Formula & Space group & System & Functional & Result & observed \\
\hline
WMo & Cmme & at 12 GPa & GGA-PBEsol & density of states within about 0.2 eV of the Fermi energy 0.546 states/eV per atom; mean carrier speed at the Fermi energy 7.598 10⁵ m/s & - \\
anatase-type zirconium oxide & I4₁/amd & -1% uniaxial strain along [001] & rigid-ion Morse (force field) & average volume per atom 14.2 Å^3/atom & unstrained ZrO2 (P21/c): volume = 11.70 Å³/atom (diffraction) \\